Computed values

| Crystal | Symmetry | Case | Method | Bulk modulus [GPa] | observed |
|---|---|---|---|---|---|
| CoNiSi$_2$P$_2$ | R3m | - | MACE-MPA-0 (machine-learned potential) | 161 | - |
| intermetallic ThPb$_3$ | Pm$\bar{3}$m | - | PBEsol | 67 | - |
| TlCaF$_3$ (thallium calcium fluoride) | Pm$\bar{3}$m | - | PET-OMat-S (machine-learned potential) | 50 | - |
| TiSiO4 | F-43m | - | MACE-MPA-0 (machine-learned potential) | 105 | - |
| ordered NiGe$_{0.25}$Si$_{0.75}$ | Pm | - | PBEsol | 176 | - |
| 2H-cuprous aluminate | - | - | MACE-MPA-0 (machine-learned potential) | 168 | CuAlO2 (R-3m): bulk modulus 200 GPa (high-pressure X-ray diffraction) |
| TiWC$_2$ (titanium tungsten carbide) | Pmm2 | - | MACE-MPA-0 (machine-learned potential) | 339 | - |
| 4H-germanium | - | - | vdW-DF-cx | 64 | Ge (diamond, Fd-3m): bulk modulus 75.2 GPa (300 K) |
| BaHfFe$_2$Si$_2$ (barium hafnium iron silicide) | P4mm | - | SevenNet-0 (machine-learned potential) | 58 | - |
| hexagonal WO3 | P6/mmm | - | MACE-MPA-0 (machine-learned potential) | 163 | WO3 (P21/c): bulk modulus 27 GPa |
| intermetallic PtNiCu$_6$ | P4/mmm | - | PET-OMat-S (machine-learned potential) | 164 | - |
| AlB2-type WB2 | P6/mmm | - | PET-OMat-S (machine-learned potential) | 266 | WB2 (P63/mmc): bulk modulus 349 GPa (powder, ultrasonic) |
| L12 TaIr$_3$ | - | - | PBEsol | 356 | - |
| Zn$_2$SnGeN$_4$ | Pc | - | PET-OMat-S (machine-learned potential) | 142 | - |
| Ca3La3Sn2 | Pmmm | - | PET-MAD-S 1.6 (machine-learned potential) | 38 | - |
| YAlAs$_2$ (yttrium aluminum arsenide) | P4/mmm | - | PET-OMat-S (machine-learned potential) | 78 | - |
| Na$_2$ClF | P4/mmm | - | PBE | 29 | - |
| NbTaSi2 | P4/mmm | on the lattice of HfTaSi2 | r2SCAN | 130 | - |
| B2 NiAl | Pm-3m | - | SevenNet-l3i5 (machine-learned potential) | 163 | bulk modulus 166 GPa |
| intermetallic CoPd$_2$Ni | P3m1 | - | EAM (force field) | 167 | - |
| ScGaO$_3$ (scandium gallium oxide) | R3c | - | PET-OMAD-S (machine-learned potential) | 185 | - |
| ordered Sn$_{0.5}$Si$_{0.5}$C | P3m1 | - | PBE | 157 | - |
| MgCdAsCl | P-6m2 | - | PW91 | 44 | - |
| HfZr3TiN5 | Cm | - | PET-MAD-S 1.6 (machine-learned potential) | 213 | - |
| Sr$_3$Mg$_3$N$_4$ (strontium magnesium nitride) | P2/m | keeping the Ca$_3$Mg$_3$N$_4$ lattice | PBE | 112 | - |
| intermetallic MnFeCo$_6$ | P4/mmm | - | SevenNet-0 (machine-learned potential) | 137 | - |
| zinc-blende Si$_{0.5}$Ge$_{0.5}$ | F$\bar{4}$3m | - | LDA | 86 | - |
| magnesium germanium nitride | P3m1 | - | r2SCAN | 144 | - |
| ThS | Fm-3m | - | rVV10 | 114 | bulk modulus 145 GPa (powder, isothermal, static compression) |
| zinc-blende CdTe | F-43m | - | PBEsol | 42 | bulk modulus 43.7 GPa |
| Ga4PAs2Sb | P3m1 | - | GFN1-xTB (tight binding) | 59 | - |
| intermetallic WGa$_2$ | P6$_3$/mmc | - | MACE-MPA-0 (machine-learned potential) | 134 | - |